Calculated properties

Task: estimate the r²SCAN result for PtNiSi2 (space group Pmc21) (remark: doubtful: it includes the strain energy of another functional's geometry).
Answer: ΔEf -0.58 eV/atom

Q: What does PET-MAD-S 1.6 (machine-learned potential) give for MgCd3Zn2S6 (space group P3m1)?
A: The compression modulus is 63 GPa.

Q: What does r2SCAN+rVV10 give for Ru2CoPtAl4 (space group P4/mmm) (remark: doubtful: it includes the strain energy of another functional's geometry)?
A: The ΔEf is -0.80 eV/atom.

Task: estimate the GGA-PBEsol result for a two-dimensional (2D) nanosheet of CdBiO2Cl (remark: doubtful).
Answer: electron effective mass m* 2.57 m_0

Task: estimate the GGA-PBE result for PbSi5N8 (space group Pm) (on the lattice of GeSi5N8).
Answer: theoretical bandgap energy 1.90 eV

Q: What does HSE give for cubic ScPb2TaO6?
A: The theoretical lowest direct bandgap is 4.017 eV.

Task: estimate the PBE+U result for Cd3Ni3B4O12 (space group R3).
Answer: unit cell dimension a 8.462 Å and cell parameter along the c axis 12.77 Å

Q: What does GGA-PBEsol give for Hf2NiCu (space group Amm2) (+1% equibiaxial strain in (001))?
A: The maximum first-shell bond length around copper is 2.707 Å.

Task: estimate the LAK result for Cu3TeS3Cl (space group R3m) (-1.6% equibiaxial strain in (10-10)).
Answer: theoretical lowest direct bandgap 1.063 eV

Q: What does PBE+U give for GdSiNO2 (space group P63/mcm)?
A: The largest single-site spin moment (m_max) is 6.850 μB.

Q: What does r2SCAN+rVV10 give for VW3S8 (space group Imm2) (remark: doubtful: it includes the strain energy of another functional's geometry)?
A: The ΔEf is -0.99 eV/atom.

Task: estimate the GGA-PBE result for CdHgZn2S4 (space group P3m1) (+1% equibiaxial strain in (0001)).
Answer: average volume per atom 23.5 Å^3/atom

Q: What does GGA-PBEsol give for W2MoS9 (space group Cmmm)?
A: The ρ_calc is 3.817 g/cm³, the average nearest-neighbor distance is 2.320 Å, the unit cell dimension a is 9.033 Å, the length of lattice vector b is 15.63 Å, the cell parameter along the c axis is 4.635 Å and the average of the 2 shortest interatomic distances from the S site is 2.324 Å.

Q: What does r²SCAN give for a two-dimensional (2D) nanosheet of Hf2ZrTiN4Br4?
A: The unit cell dimension a is 7.058 Å, the length of lattice vector b is 8.120 Å, the average nearest-neighbor distance is 2.274 Å, the vertical distance between the top and bottom atoms is 5.804 Å, the shortest N nearest-neighbour distance is 2.001 Å and the maximum first-shell bond length around nitrogen is 2.185 Å.

Task: estimate the GGA-PBEsol result for Mn3Fe8Co (space group R32) (under uniaxial strain of -0.75% in the [1-100] direction).
Answer: cell parameter along the c axis 23.18 Å, ρ_calc 9.395 g/cm³, average nearest-neighbor distance 2.380 Å, shortest Co nearest-neighbour distance 2.386 Å, maximum first-shell bond length around cobalt 2.435 Å and ⟨ε⊥⟩ 0.182 %

Task: estimate the GGA-PBE result for Na2LiS3 (space group Amm2) ((001) plane strained biaxially by +2%, remaining dimensions unchanged).
Answer: directionally averaged hole effective mass (harmonic mean) 0.931 m_0

Task: estimate the MACE-MPA-0 (machine-learned potential) result for MnFePd3Ni3 (space group Amm2) (+0.75% uniaxial strain along [010]).
Answer: strain-induced change in total energy 0.319 meV/atom and applied uniaxial stress (σ > 0 for tension) 1.039 GPa

Task: estimate the SevenNet-0 (machine-learned potential) result for NiAs-type MnTe (remark: doubtful: it relaxed to a cell whose proportions differ from the given one's by over 8%).
Answer: average volume per atom 22.9 Å^3/atom
When MnTe (P63/mmc) is measured, the volume is 26.62 Å³/atom (diffraction).

Q: What does GGA-PBE give for MnGa2Ge (space group P42/mnm)?
A: The theoretical k-mesh bandgap (can be wider than the actual bandgap, values under 0.1 eV given as 0) is 0.21 eV.

Task: estimate the r²SCAN result for 4H-ZnS (P63mc starting geometry).
Answer: theoretical lowest direct bandgap 2.749 eV
In the lab, ZnS (P63mc) shows a band gap of 3.85 eV (4H).

Q: What does GGA-PBE give for CdZn2Ga2O6 (space group R3m)?
A: The ΔEf is -1.46 eV/atom.

Q: What does PET-OMat-S (machine-learned potential) give for AuInSn2 (space group P-3m1)?
A: The lowest Γ-point phonon frequency excluding acoustic modes (imaginary reported as negative) is 38.54 cm^-1.

Q: What does GGA-PBEsol give for GaAlNP (space group P3m1)?
A: The elastic stiffness constant C44 is 52.33 GPa.

Task: estimate the GGA-PBE result for Hf3Ta2NbC6 (space group C2/m) (+2% equibiaxial strain in (001)).
Answer: electronic DOS in a window of about ±0.4 eV centered on the Fermi energy 0.294 states/eV per atom, strain-induced change in total energy 16.23 meV/atom and direction-averaged in-plane stress σip (positive for tension) 10.74 GPa